DFT results

Formula  Symmetry  Case  Theory  Remark  Result  observed
La2SSe2  Immm  -  PET-OMAD-S (machine-learned potential)  -  Hill-averaged shear modulus GH 13.23 GPa; Young's modulus (Voigt–Reuss–Hill average) 36.31 GPa; Poisson's ratio (Hill) 0.372; longitudinal sound velocity vl (polycrystalline) 3.720 km/s; transverse sound velocity vt of the polycrystalline aggregate 1.679 km/s; Debye temperature from elastic wave velocities 175.6 K  -
Au4 Ga2 La5 Y1  I4mm, no. 107  -  HSEsol  -  volume 26 Å3/atom  -
ordered Mg0.5Cd0.5SnSb2  I-4, no. 82  -  HISS  -  conduction-band effective mass 0.06 m_0  -
Ba2 Pb1 S1 Se3 Sn1  Pm, no. 6  -  HSE06  -  theoretical direct band gap 1.816 eV  -
Al2 Ga2 N3 P1  P3m1, no. 156  +2.4% uniaxial strain along [1-100], other dimensions held  PBEsol  doubtful  electron-phonon mass enhancement parameter λ 0.168; electron mean free path λ (300 K) 41.82 nm  -
Ca2Sc3GaTe8  Pm  -  r2SCAN  -  volume 33 Å3/atom  -
CaCrOSe  Pmn21  on the lattice of CaCrOS  HSE06  doubtful  theoretical band-gap energy 1.2 eV  -
Ag1 Cs2 F6 Pb1  Fm-3m, no. 225  -  LAK  doubtful: it includes the strain energy of another functional's geometry  formation enthalpy -2.6 eV per atom  -
Ba6 S5 Te1  C2/m, no. 12  -  AM05  -  formation enthalpy -2.0 eV per atom  -
BaPbSO6  P312  -  PBEsol  -  Hill-averaged shear modulus GH 35.12 GPa; Young's modulus (Voigt–Reuss–Hill average) 93.75 GPa; C11 186.7 GPa; C12 111.2 GPa; C13 50.48 GPa  -
ordered In0.25Ga0.75P0.5As0.5  P3m1, no. 156  at 4 GPa  PET-OMAD-S (machine-learned potential)  without LO-TO splitting  highest optical phonon frequency at Γ 380 1/cm  -
Rh2 Sc3 Zn1  P4/mmm, no. 123  -  MACE-MPA-0 (machine-learned potential)  -  formation enthalpy -0.8 eV per atom  -
RhPSe  P213  at 10 GPa  HSE12s  -  theoretical band-gap energy 2.0 eV  -
Sn4GeSi3  R3m  -  HISS  -  lowest optical phonon frequency at Γ (imaginary shown as negative) 34.30 1/cm  -
Ga1 Si1 Sr1 Zn2  I4mm, no. 107  -  HSE06  -  bulk modulus B 62 GPa  -
Mg5 O6 Zn1  P-3m1, no. 164  at 10 GPa  r2SCAN  -  lattice parameter a 2.926 Å; length of lattice vector c 14.33 Å; density ρ 4.421 g/cm³; mean NN distance 2.063 Å; min. O–1NN distance 2.051 Å; maximum first-shell bond length around oxygen 2.101 Å  -
Li2 Na2 S3 Se1 Zr1  P1, no. 1  -  r2SCAN  doubtful: two programs disagree under PBEsol  lattice parameter a 6.734 Å  -
SnPtS3Se  Cm  -  optB88-vdW  -  formation enthalpy -0.5 eV per atom  -
CClN  Pmmn  at 1.5 GPa  HSE06+D3  without LO-TO splitting  highest optical phonon frequency at Γ 2358 1/cm  CClN (Pmmn) at ambient pressure: highest zone-centre phonon = 2210 cm⁻¹ (polycrystal, 78 K, Raman)
Al5 Mn1  P-62m, no. 189  +1% biaxial strain in the (0001) plane  PBEsol  -  total energy per atom referenced to zero strain 2.414 meV/atom; mean in-plane stress (negative in compression) 2.652 GPa  -
ordered Cd1.5Hg0.5MnTe3  P3m1, no. 156  -  r²SCAN+rVV10  not the ground state  conduction-band effective mass 0.07 m_0  -
Ge1 Pb1 S6 Se2 Zr2  Cm, no. 8  -  r²SCAN+D3(BJ)  -  lattice parameter a 14.24 Å; lattice constant b 3.684 Å; length of lattice vector c 10.82 Å; density ρ 4.755 g/cm³; mean NN distance 2.387 Å; β (conventional cell) 90.42 deg  -
W2TiC2Si  Cm  -  SevenNet-l3i5 (machine-learned potential)  doubtful: it relaxed to a cell whose proportions differ from the given one's by over 8%  bulk modulus B 227 GPa  -
Al1 Cs2 H5  P4/mmm, no. 123  -  mTASK  -  conduction-band effective mass 0.81 m_0  -